- Ti2CdO5 in Cmcm, No. 63: DFT (r2SCAN) magnetic moment per atom 0.00 μB/atom
- rhombohedral La2NiMnO6 in R-3: DFT (r2SCAN) volume 11.5 Å³/atom
- ThTiPO in P4/nmm: r2SCAN+rVV10 ΔHf -2.42 eV per atom
- MgMoO4 in P6422: DFT (PBE) crystal density 2.35 g/cm³, energy above the convex hull of competing phases 9 meV atom⁻¹, cohesive energy of the solid 5.70 eV per atom
- γ-sodium ferrite: PBE+U volume 14.4 Å³/atom; vs measured: NaFeO2 (Pna21): volume 13.60 Å³/atom (diffraction)
- FeCu2TlS3 in Pma2, No. 28: DFT (r2SCAN) volume 19.6 Å³/atom
- BiPbPd2 in Cm, No. 8: DFT (r2SCAN) ΔHf -0.28 eV per atom
- Cd2BaAs2 in I4/mmm, No. 139: DFT (r2SCAN) crystal density 6.39 g/cm³, cohesive energy of the solid 2.73 eV per atom